{"formula": "rock-salt NpTe", "experiment": "bulk modulus = 62 GPa", "xc": "DFT (PBEsol)", "incompressibility [GPa]": 66}